formula; symmetry; system; method; remark; result; measured
V3CrO8; No. 65; ε_biax = +0.5% in the (001) plane; GGA-PBEsol; -; "longest Cr–neighbour distance in the first coordination sphere 1.925 Å; strain along the (001) plane normal -0.401 %"; -
Y2ScInN4; No. 119; ε_biax = +4.5% in the (001) plane; r2SCAN+D3(BJ); doubtful; hole conductivity effective mass (directional harmonic mean) 0.674 m0; -
ZrPCl; No. 156; ε_biax = +1.2% in the (0001) plane; r2SCAN+rVV10; -; volume per atom 24.3 A^3/atom; -
SnGeSeTe; No. 6; -; LDA; -; volume per atom 26.1 A^3/atom; -
K2TeBrF6; No. 225; under an applied pressure of 4 GPa; r²SCAN; -; computed band gap 0.00 eV; -
ZrMoSi4; No. 67; -; PET-OMAD-S (machine-learned potential); -; volume per atom 14.7 A^3/atom; -
Y4AgHg2In; R-3m; +3.38% shear strain between [0001] and [11-20]; r2SCAN+D3(BJ)-ATM; -; DOS within ~0.2 eV of E_F 0.743 states/eV per atom; -
RbCu4Te3; No. 123; ε_biax = +3% in the (001) plane; r²SCAN; -; computed band gap 0.00 eV; -
HgZnSe2; No. 160; -; GGA-PBE; -; volume per atom 27.1 A^3/atom; -
HfSiO4; No. 187; ε_biax = -4.5% in the (0001) plane; GGA-PBEsol; -; "lowest ω_opt(Γ) (< 0 if imaginary) -133.3 cm⁻¹; relative permittivity ε_r (electronic contribution, averaged over directions) 2.260; direction-averaged n(0) 1.503; birefringence (n_e − n_o) 0.030"; unstrained HfSiO4 (phase not stated): electronic permittivity = 3.8
HfSn2S5Se; -; sheet, under an in-plane biaxial strain of +1.2%; WC; doubtful; conduction band minimum below the vacuum level 5.69 eV; -
Cs2GeSnI6; No. 83; -; PET-OMat-S (machine-learned potential); -; formation energy -1.01 eV per atom; -
SiO2; No. 5; -; GLLB-SC; -; computed band gap 10.18 eV; SiO2 (P3221): optical gap = 8.5 eV (the onset of absorption, not the exciton's peak, at 80 K, by optical absorption, on a single crystal)
PdNi6AuIn4; No. 25; ε_biax = -0.8% in the (001) plane; GGA-PBE; -; "a-axis length 4.384 Å; unit cell dimension b 5.151 Å; lattice parameter c 8.947 Å; density ρ 9.163 g/cc; mean NN distance 2.567 Å; d_min(Pd–first shell) 2.550 Å"; -
InGaAs2; No. 8; uniaxial strain ε = +1.6% along [010]; HSEsol; -; computed band gap 0.62 eV; Ga0.5In0.5As (alloy, F-43m): band gap = 0.72 eV (polycrystal, 300 K, direct, n = 5e16 to 2.5e18 cm-3, photoconductivity)
Dy3Fe6Ga2; No. 229; -; GGA-PBE; -; a-axis length 8.971 Å; -
Mn2Fe2Co10NiPd; No. 139; -; MACE-MPA-0 (machine-learned potential); -; volume per atom 11.6 A^3/atom; -
NaNb4O5F; No. 123; -; r²SCAN; -; formation energy -2.53 eV per atom; -
WMoN2I2; No. 187; under an applied pressure of 5 GPa; PBE+D3(BJ); -; volume per atom 15.2 A^3/atom; -
K3P; No. 194; +3.6% shear deformation between [1-100] and [0001]; LDA; -; conduction-band effective mass 0.14 m0; -
TiO2; No. 227; -; HSE; -; computed smallest direct gap 4.756 eV; TiO2 (anatase, I41/amd): smallest direct gap = 3.5 eV
WMoSe4; -; sheet; GGA-PBEsol; -; ionization potential 5.03 eV; -
PtSn4; No. 68; -; r²SCAN; -; volume per atom 24.0 A^3/atom; volume = 23.39 Å³/atom (diffraction)
TaSi4C5; No. 160; -; PET-OMat-S (machine-learned potential); -; "Hill shear modulus 119.2 GPa; Young's modulus E in the Hill approximation 298.6 GPa; c11 412.0 GPa; c12 95.77 GPa; c13 82.73 GPa; c33 461.1 GPa"; -
CaCdZn6S8; No. 111; -; GGA-PBE; -; "density ρ 3.760 g/cc; mean NN distance 2.408 Å; a-axis length 5.612 Å; lattice parameter c 11.24 Å; mean bond length between the Ca site and its 4 nearest neighbours 2.651 Å"; -
CuIn2Te4; No. 82; ε_biax = +2% in the (100) plane; PBE+rVV10L; -; DOS within ~0.2 eV of E_F 0.531 states/eV per atom; -
Re2MoO9; P4/mmm; +3% biaxial strain in the (110) plane; LDA; -; strain along the (110) plane normal -2.380 %; -
Ga3AlN3P; Cm; -; PET-MAD-S 1.6 (machine-learned potential); -; lowest ω_opt(Γ) (< 0 if imaginary) 125.5 cm⁻¹; -
SnPbBr4; No. 10; -; SCAN; -; hole conductivity effective mass (directional harmonic mean) 0.948 m0; -
HfNBr; -; sheet; PET-OMAD-S (machine-learned potential); -; average in-plane Young's modulus of the sheet 129.9 N/m; -
Ga5P2As2Sb; No. 8; ε_biax = -3% in the (001) plane; MACE-MPA-0 (machine-learned potential); -; "strain energy 15.16 meV per atom; average in-plane stress (tensile positive) -3.511 GPa"; -
GaS; No. 187; ε_biax = +3% in the (0001) plane; CHGNet 0.3.0+D3(BJ) (machine-learned potential); -; "strain energy 11.79 meV per atom; average in-plane stress (tensile positive) 2.970 GPa"; -